Simulation summary

Formula & Space group & Case & Method & Remark & Result & experiment \\
\hline
ScTiN2 & Pmmn, no. 59 & - & PBE & - & cell parameter a 3.080 Å; lattice constant b 4.382 Å; c 6.198 Å; density 4.798 g/cm^3; mean NN distance 2.150 Å; d_min(Sc–first shell) 2.192 Å & - \\
elemental silver & - & - & SCC-DFTB (tight binding) & - & bulk modulus K 106 GPa & bulk modulus = 103.6 GPa \\
ferroelectric LiTaO3 & R3c & -1.2% biaxial strain in the (0001) plane & PBEsol & - & lattice strain perpendicular to the (0001) planes 0.749 % & - \\
Fe5Co3Pt2 & P4/mmm, no. 123 & -3% equibiaxial strain in (001), other strain components zero & LDA & - & calculated E_gap 0.00 eV & - \\
CuFe & P-6m2 & - & PBEsol & - & enthalpy of formation 0.17 eV per atom & CuFe (alloy, Fm-3m): formation enthalpy = 25.99 kJ/mol, or 0.1347 eV/atom (DSC heat of decomposition into Fe and Cu) \\
ZrTiS3Se & P3m1, no. 156 & shear strain of +3.6% between the [1-100] and [0001] directions & HSE06 & - & calculated min. direct gap 0.951 eV & - \\
TmAgGe & P-62m, no. 189 & -3% biaxial strain parallel to (0001) & MACE-MPA-0 (machine-learned potential) & - & average volume per atom 19.6 Å3/atom & - \\
Ga4TeSe2S & Cm, no. 8 & - & rev-vdW-DF2 & - & average volume per atom 24.1 Å3/atom & - \\
ordered MnS0.5Se0.5 & P-6m2, no. 187 & uniaxial strain ε = -1% along [1-100] & PBEsol & - & average band velocity magnitude at E_F 3.019 10⁵ m/s; highest spin moment of any atom 3.590 μ_B; strain energy 0.457 meV atom⁻¹; σ (uniaxial, tension positive) -0.738 GPa & - \\
BiTiO3 & P4mm, no. 99 & - & rev-vdW-DF2 & - & average volume per atom 12.9 Å3/atom & - \\
LaTi2TaO8 & I-4m2, no. 119 & - & revPBE & - & enthalpy of formation -2.99 eV per atom & - \\
GaSc3O6 & R3 & +2% biaxial strain in the (0001) plane, other dimensions held & r2SCAN+rVV10 & - & conduction-band effective mass 1.89 m_0 & - \\
In2PAs & R3m & - & GFN1-xTB (tight binding) & - & average volume per atom 27.3 Å3/atom & - \\
ordered AlP0.25As0.75 & Pmm2, no. 25 & - & PBEsol & doubtful & ⟨ε_∞⟩ 9.266; isotropically averaged refractive index n(λ → ∞) 3.044 & - \\
B2 MnAu & Pm-3m & - & WC & - & calculated E_gap 0.00 eV & MnAu (phase not stated): band gap = 0 eV (metallic, no gap) \\
Co4HfZrSi4 & Cmmm & +3% biaxial strain in the (001) plane, other dimensions held & PBE & - & average DOS within approximately ±0.2 eV of the Fermi level 0.541 states/eV per atom & - \\